Simulation summary

LDA run on GaMn [Pm-3m] finished: magnetic moment per atom = 0.84 μB per atom
HISS run on CoInMn2 [F-43m] (remark: not the ground state) finished: magnetic moment per atom = 2.73 μB per atom; vs observed: saturation moment per atom = 0.475 μB (polycrystal, 5 K, SQUID)
r²SCAN run on FeTe5 [C2/m] (remark: doubtful) finished: magnetic moment per atom = 0.00 μB per atom
PBEsol run on wolframite-type nickel molybdate [P2/c], (010) biaxial strain, ε∥ = +2%, ε⊥ = 0 (remark: not the ground state) finished: magnetic moment per atom = 0.33 μB per atom
r²SCAN run on Co2SnZn [I4/mmm] finished: magnetic moment per atom = 0.31 μB per atom
r²SCAN run on CoNi2Pt [P4/mmm] finished: magnetic moment per atom = 1.01 μB per atom
PBEsol run on corundum-type manganese(III) oxide [R-3c] finished: magnetic moment per atom = 0.80 μB per atom
OFR2 run on FeNiPt2 [P4/mmm], under uniaxial strain of -2.25% in the [001] direction finished: magnetic moment per atom = 1.19 μB per atom